First-principles data

We ran DFT-PBEsol on In$_{4}$GaAlP$_{6}$ (Cm) and found that its length of lattice vector a is 17.69 Å, its lattice parameter b is 4.049 Å, its lattice parameter c is 8.098 Å, its mass per unit volume is 4.364 g/cm3, its mean nearest-neighbour distance is 2.458 Å and its cell angle beta (conventional cell) is 103.2 °.
We ran LAK on W$_{2}$MoSi$_{6}$ (Fmmm) (remark: doubtful) and found that its DOS near E$_{F}$ (about ±0.2 eV) is 0.063 states/eV per atom.
In the lab, Pd (Fm-3m) shows a volume of 14.71 Å³/atom (diffraction). When hcp Pd (P63/mmc) is calculated with rSCAN, the atomic volume is 15 Å^3/atom.
When CdZn$_{5}$S$_{5}$Te (P3m1) is calculated with Stillinger-Weber (force field), the bulk modulus is 98 GPa.
We ran HSE06@PBE on ordered CdS$_{0.625}$Se$_{0.375}$ (P3m1) and found that its calculated band-gap energy is 1.6 eV.
When ordered In$_{1.5}$Ga$_{1.5}$N$_{2}$Sb (Cm) ((100) biaxial strain, ε = +1.5%) is calculated with DFT-PBEsol, the average in-plane stress (σ$_{xx}$ + σ$_{yy}$)/2 (tensile > 0) is 1.881 GPa.
In experiments on unstrained InP (zinc blende (B3), F-43m), the highest zone-centre phonon is 306.9 cm⁻¹ (confocal micro-Raman). When ZB InP ((001) biaxial strain, ε = +0.5%) is calculated with PET-OMAD-S+D3(BJ) (machine-learned potential) (remark: without LO-TO splitting), the top zone-centre optical mode is 306 cm^-1.
We ran PET-OMat-S (machine-learned potential) on NdFeS$_{3}$ (Pm$\bar{3}$m) and found that its arithmetic mean of the Voigt and Reuss shear moduli is 20.53 GPa, its VRH Young's modulus is 57.07 GPa, its elastic stiffness constant C$_{11}$ is 124.8 GPa, its elastic stiffness constant C$_{12}$ is 66.80 GPa and its elastic stiffness constant C$_{44}$ is 16.25 GPa.
We ran r2SCAN+rVV10 on MnNiAl$_{2}$ (P4/mmm) (remark: doubtful: it includes the strain energy of another functional's geometry) and found that its E$_{f}$ is -0.5 eV atom⁻¹.
We ran GFN1-xTB (tight binding) on SnSi$_{5}$Ge$_{6}$ (P3m1) and found that its bulk modulus is 72 GPa.
When ordered AlSb$_{0.25}$As$_{0.5}$P$_{0.25}$ (P$\bar{4}$2m) is calculated with GFN1-xTB (tight binding), the bulk modulus is 70 GPa.
When TaReSe$_{4}$ (P2/m) is calculated with rev-vdW-DF2, the E$_{f}$ is -0.5 eV atom⁻¹.
We ran DFT-PBEsol on BaCoFeAs$_{2}$ (I$\bar{4}$m2) and found that its DOS near E$_{F}$ (about ±0.2 eV) is 0.561 states/eV per atom.
We ran SevenNet-0 (machine-learned potential) on Pb$_{2}$AlNbO$_{6}$ (P4/mmm) and found that its atomic volume is 13 Å^3/atom.
When MnPSe3 (C2/m) is calculated with DFT-r2SCAN (remark: doubtful: it includes the strain energy of another functional's geometry), the E$_{f}$ is -0.5 eV atom⁻¹.
When CaTiN$_{2}$ (P$\bar{6}$m2) is calculated with DFT-PBEsol, the E$_{f}$ is -1.0 eV atom⁻¹.
In experiments on Co2Ge (P63/mmc), the band gap is 0 eV (hexagonal, metallic, no gap). We ran LAK on Ni2In-type Co$_{2}$Ge and found that its calculated band-gap energy is 0.0 eV.
When Ti$_{2}$CS$_{2}$ (I4/mmm) is calculated with r2SCAN+rVV10, the E$_{f}$ is -1.0 eV atom⁻¹.
When ordered Sb$_{0.5}$P$_{1.5}$Ga (I$\bar{4}$m2) is calculated with DFT-PBEsol, the mass per unit volume is 4.266 g/cm3, the mean nearest-neighbour distance is 2.418 Å, the length of lattice vector a is 3.890 Å, the lattice parameter c is 18.23 Å and the mean bond length between the Sb site and its 4 nearest neighbours is 2.703 Å.
When ordered Sc$_{0.75}$In$_{0.25}$N (P$\bar{4}$3m) ((111) biaxial strain, ε = +1%) is calculated with rev-vdW-DF2 (remark: doubtful), the m$_{h}$* (harmonic average over directions) is 3.817 m₀.
When ordered W$_{0.5}$Mo$_{0.5}$ (Cmmm) (uniaxial [001] strain of -0.8%) is calculated with DFT-PBE, the longest Mo bond length in the first coordination shell is 2.756 Å and the mean transverse normal strain is 0.249 %.
When SrGa$_{2}$Se$_{4}$ (Cccm) ((010) biaxial strain, ε = -1.2%) is calculated with DFT-r2SCAN, the atomic volume is 27 Å^3/atom.
We ran DFT-PBE on GaAl$_{2}$AsSb$_{2}$ (P3m1) and found that its elastic stiffness constant C$_{44}$ is 28.05 GPa.
When Ti$_{5}$MoIr$_{6}$ (Pm) ((010) biaxial strain, ε = -1.5%) is calculated with DFT-PBEsol, the longest Mo bond length in the first coordination shell is 2.926 Å and the strain along the (010) plane normal is 1.322 %.